Simulation summary

HSE06 predicts that rhombohedral ordered In0.375Ga0.625As (space group R3m, no. 160) (R3m order with 25% unlike pairs) has a calculated band gap of 0.59 eV.
WC gives orthorhombic ordered Ta0.5Nb0.5N (space group Imm2, no. 44) a calculated band gap of 0.41 eV.
HISS predicts that rhombohedral CH6F6N3Sb (space group R-3m, no. 166) has a calculated band gap of 5.68 eV.
HSE06 gives Pd2Ni (space group I4/mmm) (spins alternating (101) planes) a calculated band gap of 0.00 eV.
In experiments on unstrained V3Si (Pm-3n), the band gap is 0 eV (a metal, no gap). vdW-DF2 gives A15 trivanadium silicide (space group Pm-3n, no. 223) (+1.5% uniaxial strain along [111]) a calculated band gap of 0.00 eV.
HSE06 predicts that monoclinic TaAs2 (tantalum diarsenide) (space group C2/m, no. 12) (+3% uniaxial strain along [010]) has a calculated band gap of 0.00 eV.
EV93 predicts that BaCaHgP2 (space group P1) (P1 order with 57% unlike pairs) has a calculated band gap of 0.83 eV.
DD-RSH-CAM gives rhombohedral Ge2O3H2 (space group R-3, no. 148) a calculated band gap of 8.94 eV.